Task: estimate the r2SCAN+rVV10 result for CaV$_{2}$O$_{4}$ (Fd-3m, no. 227).
Answer: volume 12 Å³/atom
Experimentally, CaV2O4 (Pnma) has a volume of 10.54 Å³/atom (diffraction).

Task: estimate the PET-OMAD-S (machine-learned potential) result for MgZn2SeTe2 (P3m1) (+1.2% uniaxial strain along [0001]).
Answer: volume 28 Å³/atom

Task: estimate the Stillinger-Weber (force field) result for HgTe (F-43m).
Answer: volume 34 Å³/atom
As measured, it has a volume of 34.01 Å³/atom (diffraction).

Task: estimate the PET-OMAD-S (machine-learned potential) result for Cu$_{2}$GeSeTe$_{2}$ (Cm, no. 8).
Answer: volume 25 Å³/atom